Computed values

compound & symmetry & system & theory & remark & result & experimental value \\
\hline
Zr3Te2 & I4/mmm & - & rev-vdW-DF2 & - & N(E) within ~0.2 eV of EF 0.624 states/eV per atom; modulus of rigidity (Hill average) 37.81 GPa; E_Hill 91.12 GPa; second-order elastic constant C11 136.2 GPa; second-order elastic constant C12 70.03 GPa; second-order elastic constant C13 20.80 GPa & - \\
C2N2S2Se & Pnma & +1.2% biaxial strain in the (001) plane & HSE06+D3(BJ) & - & calculated lowest direct bandgap 3.478 eV & - \\
Ta2Al & I4/mmm & - & RPA@r2SCAN & - & formation energy -0.1 eV per atom & Ta2Al (P42/mnm): formation enthalpy = -34.2 kJ/mol, or -0.118 eV/atom (298 K, Knudsen effusion mass spectrometry) \\
C8H18N2O4 & C2/m & - & HSE06+D3(BJ) & - & calculated lowest direct bandgap 6.910 eV & - \\
BaSr3Zr4O12 & P-42m & +1% biaxial strain in the (001) plane & GGA-PBEsol & - & effective mass of electrons 0.66 m_0 & - \\
Nb2Si & I4/mcm & - & GGA-PBEsol & - & cell volume per atom 16 Å^3/atom & - \\
In3Au2Co2Sb3 & P3m1 & - & r2SCAN meta-GGA & - & N(E) within ~0.2 eV of EF 0.523 states/eV per atom; modulus of rigidity (Hill average) 26.10 GPa; E_Hill 71.35 GPa; second-order elastic constant C11 129.0 GPa; second-order elastic constant C12 80.56 GPa; second-order elastic constant C13 67.61 GPa & - \\
PbCO3 & Pmmn & - & HSE06 hybrid DFT & doubtful: it includes the strain energy of another functional's geometry & formation energy -1.3 eV per atom & PbCO3 (orthorhombic, Pnma): formation enthalpy = -699.1 kJ/mol, or -1.449 eV/atom (298 K) \\
naphthalene (C10H8) & - & pressure: 0.5 GPa & r2SCAN+D3(BJ) & without LO-TO splitting & top zone-centre optical mode 3198 cm-1 & - \\
Cd3SSe2 & P3m1 & - & TM & - & directionally averaged hole effective mass (harmonic mean) 0.296 m_0 & - \\
TaPt2Ni & I-4m2 & - & SCAN & doubtful: it includes the strain energy of another functional's geometry & relative energy vs. the Pmmn polymorph 75.38 meV atom⁻¹ & - \\
ZrTi2Pd5 & P4/mmm & - & HSE06 hybrid DFT & doubtful: it includes the strain energy of another functional's geometry & energy relative to the Imm2 ordering -5.038 meV atom⁻¹ & - \\
SiPdGe & Pnma & - & r2SCAN-L & doubtful: it includes the strain energy of another functional's geometry & formation energy -0.1 eV per atom & - \\
InGa3AlSb5 & Cm & uniaxial strain ∥ [1-100]: +3% & GGA-PBEsol & - & cell volume per atom 30 Å^3/atom & - \\
BaMn2Ge2 & I4/mmm & - & WC & - & N(E) within ~0.2 eV of EF 0.612 states/eV per atom; spin polarisation near the Fermi level -42.65 %; maximum local spin moment 2.301 μB & ordered moment = 3.66 μB (for Mn, 2 K, neutron powder diffraction) \\
MgZnS2 & Pmc21 & - & HSE06 hybrid DFT & - & cell volume per atom 21 Å^3/atom & - \\